Computed values

[PBE] ZnSnBr6, sheet: electron affinity χ = 4.94 eV
[PBE0@PBE] ordered Hf0.5Zr0.5O2(100) surface [No. 59], 3.6 Å thick film: electron affinity χ = 1.41 eV
[PBEsol] Cd4ZnS3Se2(100) surface [No. 44], 6.2 Å thick film: ionization potential = 5.82 eV
[PBE] tetragonal barium iron arsenide(101) surface [No. 139], 7.6 Å thick film (remark: doubtful): vacuum work function = 3.17 eV; vs lab value: BaFe2As2 (122-type iron arsenide, I4/mmm): work function = 1.8 eV ((001) face, photoemission spectroscopy)
[MACE-MPA-0 (machine-learned potential)] Y2TaNbO8 [No. 3], neutral V(O) center (site 2 of 4), 24-atom cell, chemical potentials of the pure elements: energy of formation = 5.68 eV
[PBE+D3(BJ)] TaWS4 [No. 187], neutral V(W) center, 24-atom cell, chemical potentials of the pure elements: energy of formation = 6.34 eV
[LDA] InScAl2O6 [No. 14]: calculated bandgap energy = 2.57 eV
[PBE] HfZr2GeO8 [No. 47]: average electron effective mass = 0.36 mₑ